DFT results

Measurements on bulk CdS (greenockite, P63mc) find a band gap of 2.4 eV. When a (0 0 1) slab of rock salt CdS in Fm-3m (5.4 Å thin film) is calculated with PBE, the theoretical VBM–CBM gap is 0.9 eV.
When a (11-20) slab of BaPbSSe in R3m (6.8 Å thin film) is calculated with HSE06@PBE, the theoretical VBM–CBM gap is 1.8 eV.
We ran HSE06 on SnW3O8 in Immm and found that its theoretical VBM–CBM gap is 0.0 eV.
In the lab, TiO2 (Pbcn) shows a band gap of 3.18 eV (powder, nanostructure, valence-loss EELS and UV-VIS diffuse reflectance). We ran HSE03 on the (100) surface of TiO2-II in Pbcn (4.6 Å film) and found that its theoretical VBM–CBM gap is 4.3 eV.
When a (11-20) slab of ordered CdS0.5Se0.5 in R3m (6.3 Å thin film) is calculated with HSE06@PBE, the theoretical VBM–CBM gap is 2.5 eV.
When a (0 1 0) slab of ordered Ga0.4Al0.6Sb in Cm (4.4 Å thin film) is calculated with HSE06@PBE, the theoretical VBM–CBM gap is 1.8 eV.
When the (110) surface of ScInN2 in P4/mmm (11.4 Å film) is calculated with PBE0 (remark: doubtful: the step to a band edge, which was taken from another method's bands, may not hold here), the theoretical VBM–CBM gap is 1.7 eV.
Measurements on bulk HfO2 (amorphous) find a band gap of 5.7 eV (electron energy loss spectroscopy). We ran HSE06@PBE on a (1 0 0) slab of rutile HfO2 (4.8 Å thin film) and found that its theoretical VBM–CBM gap is 6.0 eV.
When rock-salt MgS in Fm-3m is calculated with HSE06@PBE, the theoretical VBM–CBM gap is 3.8 eV.
When CsRbKScH6 in F-43m is calculated with revTPSS, the theoretical VBM–CBM gap is 3.4 eV.
As measured, Mg0.5Zn0.5O (alloy) has a band gap of 4.5 eV (film). When a (1 0 0) slab of ordered Mg0.5Zn0.5O in Cmmm (15.7 Å thin film) is calculated with PBE, the theoretical VBM–CBM gap is 0.0 eV.
As measured, HgTe (F-43m) has a band gap of 0.0 eV (zincblende, 298 K, zero-gap, direct). We ran HSE03 on zinc blende HgTe and found that its theoretical VBM–CBM gap is 0.0 eV.
We ran PBE on the (100) surface of AgIn in C2/m (12.2 Å film) and found that its theoretical VBM–CBM gap is 0.0 eV.
We ran PBEsol on a (0001) slab of CaMg2Bi2 in P-3m1 (15.2 Å thin film) and found that its theoretical VBM–CBM gap is 0.6 eV.
We ran HSE06 on Pb4SSeTe2 in Pmm2 and found that its theoretical VBM–CBM gap is 1.0 eV.
Measurements on bulk As2Se3 (amorphous) find an optical gap of 1.76 eV (Tauc plot). When a sheet of As2Se3 in C2/m (2 layers) is calculated with PBE+D3, the theoretical VBM–CBM gap is 0.8 eV.
When Ti2CoIrSb2 in P-4m2 is calculated with mBJ, the theoretical VBM–CBM gap is 0.9 eV.
When the (010) surface of SnGeSb2Te5 in Cm (12.4 Å film) is calculated with PBE, the theoretical VBM–CBM gap is 0.6 eV.
We ran PBEsol on AgCuSnSe3 in Cm and found that its theoretical VBM–CBM gap is 0.0 eV.
Measurements on bulk In0.5Ga0.5Sb (alloy, F-43m) find a band gap of 0.43 eV. When a (11-20) slab of CuPt-ordered In0.5Ga0.5Sb (6.7 Å thin film) is calculated with PBE+D4 (remark: doubtful: so small a gap may close between the k-points), the theoretical VBM–CBM gap is 0.0 eV.
We ran HSE06 on CdGeS2 in Pm and found that its theoretical VBM–CBM gap is 0.0 eV.
We ran HSE06@PBE on a (11-20) slab of Li2TaNbO6 in R-3 (7.8 Å thin film) and found that its theoretical VBM–CBM gap is 4.6 eV.
In the lab, bulk CaCd2P2 (P-3m1) shows a band gap of 1.58 eV (powder, photoluminescence). When a (11-20) slab of CaCd2P2 in P-3m1 (6.5 Å thin film) is calculated with PBE0@PBE, the theoretical VBM–CBM gap is 1.7 eV.
Measurements on bulk BAs (F-43m) find a band gap of 1.8 eV (approximate value). We ran LDA on a sheet of BAs in P-6m2 (1 layer) and found that its theoretical VBM–CBM gap is 0.7 eV.